InVO4-I by r²SCAN+rVV10 => cell volume per atom 13.7 A^3/atom; vs measured: InVO4 (Cmcm): volume 13.53 Å³/atom (diffraction)
Bi2SbTe in R-3m by r²SCAN+rVV10 => cell volume per atom 32.3 A^3/atom
Ag2PtF6 in R-3 by r²SCAN+D4 => cell volume per atom 13.8 A^3/atom
Mg16TaNb31O96 in P1 by DFT-r2SCAN => cell volume per atom 11.3 A^3/atom